According to r2SCAN meta-GGA, SrLa3Al8 (P3m1) has an incompressibility of 65 GPa. At the r2SCAN meta-GGA level, Pd2Pt3Cu (C2/c) shows an interband ε_2 at 3 eV of 10 and an interband ε_2 at 5 eV of 4.4. According to r2SCAN meta-GGA, SmCoGe2 (Cmcm) has a Sm 5d partial density of states at the Fermi level per eV per Sm atom of 0.46, a Co 3d partial density of states at the Fermi level per eV per Co atom of 0.77, a Ge 4s partial density of states at the Fermi level per eV per Ge atom of 0.029 and a Ge 4p partial density of states at the Fermi level per eV per Ge atom of 0.20. At the r2SCAN meta-GGA level, PrZn3P3 (P6_3/mmc) (remark: 4f levels left out) shows a rate of change of the band gap with pressure of -32.4 meV/GPa, a calculated volumetric deformation potential of the energy gap of 2.57 eV, a calculated V(∂E_g^dir/∂V) of 0.67 eV and an inverse volume compressibility of 79.3 GPa. According to r2SCAN+rVV10, GdSbAt6 (C2) has an onset of opposite-spin states below the top of the valence band of 0.03 eV and an E_CBM(opposite spin) − E_CBM of 0.15 eV. According to r2SCAN meta-GGA, Re4Al11 (P-1) has a CIELAB lightness of 74, an a* of -2, a CIELAB yellow-blue coordinate b* of -1 and a C*_ab of 2. According to r2SCAN meta-GGA, BaCrCoP2 (I-4m2) has a Ba 5d partial density of states at the Fermi level per eV per Ba atom of 0.11, a Cr 3d partial density of states at the Fermi level per eV per Cr atom of 0.46, a Co 3d partial density of states at the Fermi level per eV per Co atom of 0.98 and a P 3p partial density of states at the Fermi level per eV per P atom of 0.18. At the r2SCAN+rVV10 level, Hg3ZrSe2Cl6 (P-3m1) shows a normalized first moment of the occupied Cl 3p projected density of states about the VBM of -1.66 eV. According to r2SCAN meta-GGA, Ti6Bi2P (P-62m) has a C11 of 182 GPa, a C12 of 95.9 GPa, a C13 of 86.1 GPa, a C33 of 152 GPa and a C44 of 66.5 GPa. According to r2SCAN+U, K2Ni2TeO6 (C2/m) has an electric field gradient (EFG) V_zz at potassium nuclei of -5.28 ×10²¹ V/m², an electric field gradient asymmetry η at the potassium nucleus of 0.36, an absolute value of the nuclear quadrupole coupling constant of potassium of 7.70 MHz, a highest nuclear quadrupole resonance frequency of potassium of 3.93 MHz, an electric field gradient (EFG) V_zz at nickel nuclei of 0.92 ×10²¹ V/m² and an electric field gradient asymmetry η at the nickel nucleus of 0.30. At the r2SCAN shifted to the HSE06 gap level, AgCrHfS4 (Imma) shows a calculated offset of the absorption onset above the band gap of 0.12 eV, a photon energy at which the direct absorption coefficient reaches 10 μm⁻¹ of 2.38 eV, an α_dir(589 nm) of 4.9 per μm and an ideal PCE at 0.5 μm absorber thickness (direct transitions only) of 26.0 %. According to r2SCAN meta-GGA, Hf4AlC2P (P-6m2) has a minimum Hf–C interatomic distance of 2.29 Å, a minimum Hf–P interatomic distance of 2.62 Å and a minimum Hf–Al interatomic distance of 2.99 Å. At the r2SCAN+rVV10 shifted to the HSE06 gap level, Tl2SeBr4Cl2 (I4/mmm) shows an ordinary refractive index at 589 nm of 2.90 and a n_c(589 nm) of 2.58. According to r2SCAN shifted to the HSE06 gap, zircon-type PaSiO4 has an ordinary refractive index at 589 nm of 1.84 and a n_c(589 nm) of 1.87. According to r2SCAN meta-GGA, the 121Sb Mössbauer spectrum of LaPdCuSb2 (P4/nmm) has an average isomer shift relative to InSb of 0.49 mm/s. According to r2SCAN meta-GGA, Mg14NiBi (P-6m2) has a formation energy per atom of 0.01 eV per atom. According to r2SCAN+U, NiFeO3 (R3) has a bulk/shear modulus ratio of 2.05, a compressional wave velocity of 7.46 km s⁻¹, a transverse speed of sound of 4.06 km s⁻¹, a mean sound speed of 4.53 km s⁻¹, a Θ_D of 632 K and a minimum lattice thermal conductivity of 1.9 W/(m K). According to r2SCAN meta-GGA, Rh5Ge2Si (Pbam) has a worst-axis ρ_0λ of 28.9 ×10⁻¹⁶ Ω m². At the r2SCAN+rVV10 level, Rb2PdCrS4 (Fddd) shows a n(Rb 4p) per atom summed over filled states of 6.0, a normalized first moment of the occupied Rb 4p projected density of states about the VBM of -11.02 eV, a n(Pd 4d) per atom summed over filled states of 9.0, a normalized first moment of the occupied Pd 4d projected density of states about the VBM of -2.96 eV, a n(Cr 3d) per atom summed over filled states of 5.1 and a normalized first moment of the occupied Cr 3d projected density of states about the VBM of -3.29 eV. At the r2SCAN meta-GGA level, Mg4Ga3 (P6_3/m) shows a formation energy per atom of -0.07 eV per atom. According to r2SCAN meta-GGA, LuIrGe (Pnma) has a ratio of absorption cross-section to particle volume for a small sphere suspended in water at wavelengths of 400 to 700 nm of 12 μm²/μm³ and a ratio of absorption cross-section to particle volume for a small sphere suspended in water at wavelengths of 700 to 1350 nm of 5.0 μm²/μm³. At the r2SCAN meta-GGA level, Zr2BiAs (R3m) shows a n(Zr 4d) per atom summed over filled states of 3.1, a DOS-weighted average of E − E_F over occupied Zr 4d states of -2.62 eV, a n(Bi 6s) per atom summed over filled states of 1.6, a DOS-weighted average of E − E_F over occupied Bi 6s states of -11.29 eV, a n(Bi 6p) per atom summed over filled states of 3.6 and a DOS-weighted average of E − E_F over occupied Bi 6p states of -2.88 eV. At the r2SCAN+U+rVV10 level, Rb2CuBr3Cl (Immm) shows a formation energy per atom of -1.39 eV per atom. At the r2SCAN+U level, Cs3Fe2F9 (P63/mmc) shows a volume per atom of 18.4 Å³ per atom. Experimentally, it has a volume of 18.45 Å³/atom (diffraction). At the r2SCAN meta-GGA level, Y5Hf (Cmmm) shows a Hf-projected spin moment magnitude from a calculation with spin-orbit coupling of 0.44 μ_B and a net μ_spin (SOC) of 0.46 μB per formula unit. According to r2SCAN+rVV10 shifted to the HSE06 gap, RbTaSBr4 (C2) has a photon energy at which the direct absorption coefficient reaches 1 μm⁻¹ of 3.21 eV, a calculated offset of the absorption onset above the band gap of 0.28 eV, a photon energy at which the direct absorption coefficient reaches 10 μm⁻¹ of 3.75 eV, an α_dir(589 nm) of 0.00 per μm and an ideal PCE at 0.5 μm absorber thickness (direct transitions only) of 2.6 %. At the r2SCAN+rVV10 level, Tl2GeI2Cl2 (I4/mmm) shows an ab-plane hole mass of 0.13 mₑ and a c-axis hole effective mass of 2.8 mₑ. At the r2SCAN meta-GGA level, Pd2AuGa (P4/mmm) shows a minimum Pd–Ga interatomic distance of 2.59 Å and a minimum Pd–Au interatomic distance of 2.88 Å. At the r2SCAN meta-GGA level, Zr2Ir3Si (R-3m) shows an incompressibility of 242 GPa. According to r2SCAN meta-GGA, CuIn5 (I4/mcm) has a worst-axis ρ_0λ of 16.2 ×10⁻¹⁶ Ω m². According to r2SCAN meta-GGA, Fe2TiIn (P4/mmm) has a formation energy per atom of 0.02 eV per atom. According to r2SCAN meta-GGA, SrAg9Sn2 (R-3m) has a CIELAB lightness of 89, an a* of -2, a CIELAB yellow-blue coordinate b* of 12 and a C*_ab of 12.